First-principles data

At the r2SCAN level, h-YInO3 shows an E_form of -2.86 eV per atom.

According to r2SCAN, Cs2Hg3I8(010) [Cm] has an E_surf of 0.08 J/m².

According to r2SCAN, Mn2FeAl3 [P4/mmm] has a highest magnetic moment on any atom of 2.83 Bohr magnetons, a Js of 0.44 T, an abs(P(EF)) of 8 % and a FM stabilisation energy against the most favourable competing order of -40 meV per magnetic atom.

At the HSE06 level, ZnTe [F-43m] shows a calculated smallest direct band-gap energy Eg,dir of 2.32 eV and a calculated band gap including spin-orbit coupling of 2.02 eV. As measured, ZnTe (F-43m) has a band gap of 2.26 eV and a band gap of 2.28 eV (zincblende, 300 K).